Computed values

Calculations on Nb<sub>3</sub>TaC<sub>3</sub> (R3m, #160) with r²SCAN+SOC yield a calculated band gap E<sub>g</sub> of 0.00 eV.
With PBE0-1/3, we obtain for ordered Ta<sub>0.75</sub>Nb<sub>0.25</sub>NiGa (P-43m, #215) a calculated band gap E<sub>g</sub> of 1.14 eV.
Calculations on CsNO<sub>2</sub> (C2, #5) with LDA yield a calculated band gap E<sub>g</sub> of 2.31 eV.
Calculations on hexagonal CrSi<sub>2</sub> (-2.4% axial strain in the [0001] direction) with HSE06 yield a calculated band gap E<sub>g</sub> of 1.20 eV. As measured, unstrained CrSi2 (P6222) has a band gap of 0.3 eV (approximate).
With HSE06, we obtain for V<sub>2</sub>YLaO<sub>8</sub> (I-4m2, #119) (P = 9 GPa) a calculated band gap E<sub>g</sub> of 4.62 eV.
With PBEsol, we obtain for Nb4Mo3Pt (Pmmm) (+1.5% biaxial strain in the (001) plane) a calculated band gap E<sub>g</sub> of 0.00 eV.
With HSE06, we obtain for HgGeF6 (R-3) a calculated band gap E<sub>g</sub> of 4.87 eV.
With PBEsol, we obtain for Hf<sub>3</sub>NbC<sub>4</sub> (Pmmm, #47) a calculated band gap E<sub>g</sub> of 0.00 eV.
With r²SCAN+rVV10, we obtain for Sc2S (P63/mmc) (on the lattice of Sc2Se) a calculated band gap E<sub>g</sub> of 0.00 eV.
With DD-PBE0, we obtain for GaIn<sub>2</sub>Na<sub>3</sub>O<sub>6</sub> (P-31m, #162) (uniaxial ε_[0001] = +2%, ε<sub>⊥</sub> = 0) a calculated band gap E<sub>g</sub> of 4.70 eV.
With LDA, we obtain for AlKO<sub>2</sub> (P6<sub>3</sub>/mmc, #194) a calculated band gap E<sub>g</sub> of 4.70 eV.
With HISS+SOC, we obtain for SnThRb<sub>2</sub>S<sub>4</sub> (P2/m, #10) a calculated band gap E<sub>g</sub> of 2.13 eV.
Calculations on In2SiGeO7 (Imma) with WC yield a calculated band gap E<sub>g</sub> of 1.57 eV.
With DD-r²SCANH, we obtain for CNH<sub>6</sub>F (R3m, #160) ((0001) biaxial strain, ε = +0.5%) a calculated band gap E<sub>g</sub> of 11.34 eV.
With HSE06+D3, we obtain for ordered SiS<sub>0.5</sub>Te<sub>0.5</sub>Se (Cm, #8) a calculated band gap E<sub>g</sub> of 2.63 eV.
Calculations on Al2PSb (P3m1) (at 4 GPa) with HSE06 yield a calculated band gap E<sub>g</sub> of 1.06 eV.
With HSE06, we obtain for NaHS (I4/m) a calculated band gap E<sub>g</sub> of 3.89 eV.
Calculations on Rh3AsP (I212121) with optPBE-vdW yield a calculated band gap E<sub>g</sub> of 0.00 eV.
Calculations on Br2 I2 In1 K1 Rb2 (P2/m) with r²SCAN yield a calculated band gap E<sub>g</sub> of 3.31 eV.
With MN15, we obtain for Zn<sub>4</sub>BeSSe<sub>4</sub> (R3m, #160) a calculated band gap E<sub>g</sub> of 4.14 eV.
Calculations on wurtzite MgSe ((11-20) biaxial strain, ε = +2.4%) with HSE06 yield a calculated band gap E<sub>g</sub> of 3.44 eV. When unstrained MgSe (zincblende, F-43m) is measured, the band gap is 4.0 eV.
With rSCAN, we obtain for NbGe (P6<sub>3</sub>/mmc, #194) a calculated band gap E<sub>g</sub> of 0.00 eV.
With SOGGA11-X, we obtain for AlSe (R3m, #160) a calculated band gap E<sub>g</sub> of 3.54 eV.
With PBEsol, we obtain for MoW<sub>2</sub>TiSi<sub>8</sub> (Cmmm, #65) a calculated band gap E<sub>g</sub> of 0.00 eV.
With PBEsol, we obtain for Mo3Ir (Pm-3n) (+1% uniaxial strain along [111]) a calculated band gap E<sub>g</sub> of 0.00 eV. When unstrained Mo3Ir (Pm-3n) is measured, the band gap is 0 eV (a metal, no gap).
Calculations on Cu<sub>2</sub>Ru<sub>3</sub>Mo (P4/mmm, #123) (in the unit cell of MoPt<sub>3</sub>Cu<sub>2</sub>) with HSE06 yield a calculated band gap E<sub>g</sub> of 0.00 eV.
With HSE06, we obtain for ordered Ga<sub>0.6</sub>In<sub>0.4</sub>As<sub>0.8</sub>Sb<sub>0.2</sub> (Imm2, #44) a calculated band gap E<sub>g</sub> of 0.33 eV.
Calculations on InPd<sub>3</sub>Pt<sub>4</sub> (I4/mmm, #139) with WC yield a calculated band gap E<sub>g</sub> of 0.00 eV.
With evGW0@r²SCAN, we obtain for ordered GaP<sub>0.8</sub>Sb<sub>0.2</sub> (R3m, #160) (P = 3 GPa) (remark: doubtful) a calculated band gap E<sub>g</sub> of 0.91 eV.
With r²SCAN, we obtain for Li<sub>3</sub>NaRb<sub>2</sub>H<sub>6</sub> (C2, #5) a calculated band gap E<sub>g</sub> of 3.34 eV.
With HSE06, we obtain for scheelite WSrO<sub>4</sub> (-1.6% axial strain in the [110] direction) a calculated band gap E<sub>g</sub> of 6.05 eV.
Calculations on GeSnO<sub>3</sub> (R-3c, #167) with GW (G₀W₀@PBE) yield a calculated band gap E<sub>g</sub> of 3.13 eV.